Simulation summary

LDA+SOC run on Al1 Ca2 Ir1 O6 in C2/m, monoclinic finished: mean density of states in a window of roughly ±0.2 eV centred on EF = 0.442 states/eV per atom, maximum site-projected spin moment = 0.000 μB
hybrid DFT (HSE06) run on Ag4 Cd1 Sc5 in P4/mmm, tetragonal finished: incompressibility = 80 GPa
hybrid DFT (HSE06) run on Gd1 Nb1 O4 in C2/c, monoclinic finished: calculated bandgap = 5.13 eV; vs lab value: band gap = 4.93 eV (monoclinic fergusonite, powder, UV-vis diffuse reflectance)
DFT (LDA) run on Ca2 Ge1 Pd2 Sn3 in Cm, monoclinic finished: mean density of states in a window of roughly ±0.2 eV centred on EF = 0.368 states/eV per atom
OFR2 run on Ca1 Ge2 Rh3 in P6/mmm, hexagonal, -1% uniaxial strain along [0001] finished: E_strained − E_unstrained = 2.050 meV/atom, uniaxial stress (tension positive) = -2.486 GPa
MACE-MPA-0 (machine-learned potential) run on Ag1 Cu1 in R-3m, rhombohedral, +1.5% uniaxial strain along [0001] finished: E_strained − E_unstrained = 1.349 meV/atom, uniaxial stress (tension positive) = 1.886 GPa
PET-OMat-S (machine-learned potential) run on Ag1 Al1 K1 S4 Tl1 in I-4, tetragonal finished: lowest optical phonon frequency at Γ (imaginary shown as negative) = 40.96 cm⁻¹
hybrid DFT (HSE06) run on monoclinic WP₂ finished: calculated bandgap = 0.00 eV; vs lab value: WP2 (Cmc21): band gap = 0 eV (a metal, no gap)
PET-OMAD-S (machine-learned potential) run on double perovskite Sr₂AlTaO₆ in Fm-3m, cubic, +0.5% biaxial strain in the (110) plane finished: cell volume per atom = 11.8 Å^3/atom
hybrid DFT (HSE06) run on As3 Mn1 Ni4 Y2 in P-4m2, tetragonal (remark: doubtful: it includes the strain energy of another functional's geometry) finished: E_form = -0.85 eV per atom
DFT (LDA) run on Mg6 Mo1 in Fm-3m, cubic (remark: without LO-TO splitting) finished: highest-frequency Γ mode without LO–TO splitting = 382 cm⁻¹
RPA@PBEsol run on B1 Co6 Ti2 in Fm-3m, cubic (remark: doubtful: it includes the strain energy of another functional's geometry) finished: E_form = -0.28 eV per atom